Computed values

crystal, space group, system, method, remark, result, lab value
Ge4Si3C, Pm, -2.4% biaxial strain in the (100) plane, DFT (r2SCAN), without LO-TO splitting, highest zone-center phonon frequency 597 cm-1, -
Hf3MgO4, "Pm-3m, cubic", -, WC, -, density of states within about 0.2 eV of the Fermi level 0.532 states/eV per atom, -
AgAsCdS4, "I-4, tetragonal", -, BEEF-vdW, -, formation energy -0.25 eV/atom, -
Sn3O4, P21/c, "+2% uniaxial strain along [001], other dimensions held", r2SCAN+rVV10, without LO-TO splitting, highest zone-center phonon frequency 704 cm-1, "Sn3O4 (monoclinic, P21/c): highest zone-centre phonon = 700 cm⁻¹ (film, 295 K, Raman)"
CHf3N4V2, "P3m1, trigonal", -, PET-OMat-S (machine-learned potential), -, lowest optical phonon at the zone centre (negative if imaginary) 63.47 cm⁻¹, -
Al5InAs6, P-31m, -, SCAN, -, density of states within about 0.4 eV of the Fermi level 0.290 states/eV per atom, -
B20 CoGe, P213, -, DFT (r2SCAN), -, formation energy -0.03 eV/atom, -
Ta2W4Mo, R-3m, "+1.6% uniaxial strain along [0001], other dimensions held", DFT (PBEsol), -, lowest optical phonon at the zone centre (negative if imaginary) 128.9 cm⁻¹, -